First-principles data

## hexagonal NbFeAs (No. 189)
DFT (r2SCAN) results
remark: not the ground state; doubtful: it relaxed to a cell whose proportions differ from the given one's by over 8%
formation energy: -0.4 eV per atom

## Ag2P2Se7 (C2/m)
MACE-MPA-0 (machine-learned potential) results
formation energy: 0.1 eV per atom

## CrPt2In (P4/mmm)
PET-OMat-S (machine-learned potential) results
formation energy: -0.3 eV per atom

## Zr2NbMoS8 (Imm2)
optPBE-vdW results
remark: doubtful: it includes the strain energy of another functional's geometry
formation energy: -1.3 eV per atom

## rhombohedral Ag5NiSn2 (No. 160)
DFT (r2SCAN) results
formation energy: 0.1 eV per atom

## monoclinic C2H6O6 (No. 14)
HSE06+D3(BJ) results
remark: doubtful: it includes the strain energy of another functional's geometry
formation energy: -1.1 eV per atom
expt.: formation enthalpy = -1426 kJ/mol (298 K, combustion calorimetry)

## CrMoN2 (Cm)
MACE-MPA-0 (machine-learned potential) results
formation energy: -0.4 eV per atom

## tetragonal AlPd2Cu (No. 123)
RPA@r2SCAN results
formation energy: -0.6 eV per atom

## K2LiAgPbO4 (Cm)
RPA@r2SCAN results
formation energy: -1.2 eV per atom

## orthorhombic ZnPtO3 (No. 65)
DFT (r2SCAN) results
formation energy: -1.0 eV per atom

## tetragonal MnFe5Tl4 (No. 123)
DFT (PBEsol) results
formation energy: 0.6 eV per atom

## tetragonal Lu4ScTl5 (No. 123)
MS-B86bl results
remark: doubtful: it includes the strain energy of another functional's geometry
formation energy: -0.4 eV per atom

## monoclinic LiAuBi2Se4 (No. 10)
PET-OMat-S (machine-learned potential) results
formation energy: -0.4 eV per atom

## orthorhombic GeP (No. 36)
r2SCAN+D3(BJ) results
formation energy: 0.0 eV per atom
expt.: GeP (C2/m): formation enthalpy = -21 kJ/mol, or -0.11 eV/atom (298.15 K)

## monoclinic CdSnSTe (No. 10)
DFT (PBEsol) results
formation energy: -0.3 eV per atom

## Ni4InGa5 (Cm)
SOGGA results
formation energy: -0.4 eV per atom